* trigonal Te [P3121, #152], +1.5% isotropic strain within the (0001) plane: PBEsol+D3 frequency of the lowest Γ-point optical mode (negative values denote imaginary frequencies) 77.84 cm-1
* tetragonal Al2Ga2PAs3 [P-4m2, #115]: DFT-PBEsol lattice constant a 3.979 Å, c-axis length 11.20 Å, ρ 4.205 g/cm3, mean distance to the closest neighbouring atom 2.426 Å
* rhombohedral Pb2SSe [R-3m, #166]: PET-OMat-S (machine-learned potential) (remark: doubtful: it includes the strain energy of another functional's geometry) energy relative to the Amm2 phase -51.46 meV atom⁻¹
* orthorhombic Ni2PtFe [Pmmm, #47]: WC electronic density of states near the Fermi level (within about 0.2 eV) 1.063 states/eV per atom, mean Fermi speed 2.700 10⁵ m/s, spin polarization ratio near the Fermi energy -53.34 %, largest atomic spin magnetic moment 2.789 μB
* Pb2ZrTiO6 [Imm2]: LDA+U frequency of the lowest Γ-point optical mode (negative values denote imaginary frequencies) -103.9 cm-1
* rhombohedral SnMg2GeO6 [R3, #146]: SevenNet-l3i5 (machine-learned potential) arithmetic mean of the Voigt and Reuss shear moduli 91.41 GPa, Young's modulus E in the Hill approximation 232.3 GPa, elastic stiffness constant C11 303.6 GPa, elastic stiffness constant C12 118.2 GPa, elastic stiffness constant C13 99.18 GPa, elastic stiffness constant C33 280.3 GPa
* monoclinic GeSi2C2Sn [Cm, #8], under uniaxial strain of +0.5% in the [010] direction: DFT (r2SCAN) cell volume per atom 15.2 A^3/atom
* GeSc2Se2Te2 [I-4m2], -2.4% biaxial strain in the (001) plane: DFT-PBE cell volume per atom 25.4 A^3/atom
* orthorhombic tridymite (SiO2) [C2221], +1.2% biaxial strain in the (001) plane: DFT-PBE lattice constant a 5.109 Å, b 9.030 Å, c-axis length 8.390 Å, ρ 2.062 g/cm3, mean distance to the closest neighbouring atom 1.620 Å, shortest Si–neighbor distance in the first coordination shell 1.616 Å [experiment: SiO2 (C2221): a = 5.034, b = 8.755, c = 8.212 Å (diffraction, on the paper's own axes); unstrained SiO2 (α-tridymite, C2221): density = 2.26 g/cm³]
* NbSeI2, isolated sheet, under an in-plane biaxial strain of -1.2%: PET-MAD-S 1.6 (machine-learned potential) strain energy Es 2.338 meV atom⁻¹, mean in-plane stress (σxx + σyy)/2 (negative in compression) -0.662 N/m
* fluorite-type CuAl2 [Fm-3m, #225]: DFT-PBE cell volume per atom 16.1 A^3/atom [experiment: CuAl2 (I4/mcm): volume = 14.96 Å³/atom (diffraction)]
* rutile GeO2 [P42/mnm, #136], -3% isotropic strain within the (001) plane: GW (G₀W₀@PBE) theoretical energy gap 3.51 eV [experiment: unstrained GeO2 (rutile, P42/mnm): band gap = 4.6 eV (single crystal, spectroscopic ellipsometry)]